Calculated properties

PET-OMat-S (machine-learned potential) gives rhombohedral CaPtAl4Ge2 (R-3m) a frequency of the lowest Γ-point optical mode (negative values denote imaginary frequencies) of 70.39 cm^-1.
r²SCAN gives tetragonal Co4Ag3 (I4/mmm) (remark: doubtful: it relaxed to a cell whose proportions differ from the given one's by over 8%) a formation energy per atom of 0.24 eV atom⁻¹.
PBEsol+DMFT gives monoclinic SiMnSe4 (C2/m) a largest long-lived d-shell local moment in the paramagnetic state of 3.098 Bohr magnetons and a largest instantaneous d-electron local moment of 3.338 Bohr magnetons.
HSE06+D3(BJ) predicts that NbMo2Se4Te2 (P-6m2) (-0.8% uniaxial strain along [11-20]) has a largest atomic spin magnetic moment of 0.326 Bohr magnetons.
r²SCAN gives Mn5CuGe2 (Amm2) an average volume per atom of 14.2 Å³/atom.
vdW-DF-cx gives tetragonal Hf6Ga2B (P4/mmm) a theoretical E_g of 0.00 eV.
PBEsol predicts that orthorhombic Cd2HgO3 (Imm2) has an average volume per atom of 16.8 Å³/atom.
PET-MAD-S 1.6 (machine-learned potential) predicts that tetragonal Rb2MgBr2Cl2 (I4/mmm) has a formation energy per atom of -2.16 eV atom⁻¹.
r²SCAN gives tetragonal InGa6P7 (I-4m2) an average volume per atom of 21.0 Å³/atom.
MACE-MPA-0 (machine-learned potential) gives monoclinic La2Mo2Al2C (C2/m) a frequency of the lowest Γ-point optical mode (negative values denote imaginary frequencies) of 91.41 cm^-1.
r²SCAN gives rhombohedral Li2ReO3 (R-3c) (remark: not the ground state; doubtful) an average volume per atom of 8.9 Å³/atom. In the lab, Li2ReO3 (R3c) shows a volume of 8.79 Å³/atom (diffraction).
r²SCAN gives orthorhombic CoPt3Ni2Si3 (Imm2) a cell parameter a of 2.872 Å, a unit-cell parameter b of 4.259 Å, a c-axis length of 19.69 Å, a density of 11.66 g/cc and an average nearest-neighbour interatomic distance of 2.341 Å.